1. CaZrIr [P4/nmm, no. 129]: rev-vdW-DF2 (remark: doubtful: it includes the strain energy of another functional's geometry) E_form -0.5 eV per atom
2. Ru3Pd3Ge2Si [Amm2, no. 38]: OFR2 density of states within about 0.2 eV of the Fermi energy 0.675 states/eV per atom
3. Na2SnTeO6 [R3, no. 146]: r²SCAN E_form -1.7 eV per atom
4. Sr2Au2ZnSi5 [Amm2], +0.5% uniaxial strain along [100]: HSE density of states within about 0.2 eV of the Fermi energy 0.319 states/eV per atom
5. TaGeSi [F222, no. 22]: LDA (VWN) theoretical band gap E_g 0.0 eV; vs experiment: TaGeSi (phase not stated): band gap = 0 eV (metallic, no gap)
6. ZnInGaS3Te [P1]: GGA-PBEsol average volume per atom 25 Å³/atom
7. Sc4TiO8 [C2/m, no. 12]: rev-vdW-DF2 average volume per atom 12 Å³/atom
8. B1 SrO, at 12 GPa: PET-OMat-S (machine-learned potential) average volume per atom 16 Å³/atom; vs experiment: SrO (Fm-3m) at ambient pressure: volume = 17.19 Å³/atom (298 K, diffraction)
9. ordered CdS0.2Te0.8 [R3m, no. 160], -0.8% uniaxial strain along [1-100]: MN12-SX theoretical band gap E_g 1.0 eV
10. Al2SnSe [I-42d, no. 122], +2% biaxial strain in the (110) plane: GGA-PBEsol (remark: doubtful) average ε_∞ 14.04, directionally averaged long-wavelength refractive index 3.747
11. Sc2InN3 [P-3m1], +0.5% uniaxial strain along [0001]: GGA-PBEsol frequency of the lowest Γ-point optical mode (negative values denote imaginary frequencies) 117.5 1/cm, average lattice thermal conductivity at 300 K 12.29 W/(m K), in-plane (⊥ c) lattice thermal conductivity at 300 K 13.57 W/(m K), κ_L,c(300 K) 9.728 W/(m K), isotropic average of the lattice thermal conductivity tensor at 300 K in the absence of isotopic disorder 12.30 W/(m K)
12. TiGaB [P-6m2]: AM05 theoretical band gap E_g 0.0 eV
13. SiC [Cmmm, no. 65], +1.6% biaxial strain in the (001) plane: PBEsol+D3(BJ) strain energy 6.216 meV/atom, mean biaxial stress (tension positive) 4.316 GPa
14. ordered MgSn0.5Si0.5N2 [I-42m, no. 121], at 8 GPa: r2SCAN+D3(BJ) static dielectric constant 8
15. K2TeBr3Cl3 [Cm]: HSE E_form -1.2 eV per atom
16. hexagonal close-packed Al, -0.8% uniaxial strain along [0001]: r²SCAN mean transverse normal strain 0.143 %